Compound; Space group; Functional; E_f [eV per atom]; lab value
Ti2Ga intermetallic; I4/mcm, tetragonal; GGA-PBE; -0.3; Ti2Ga (P63/mmc): formation enthalpy -117 kJ/mol (powder, 298 K, direct synthesis calorimetry)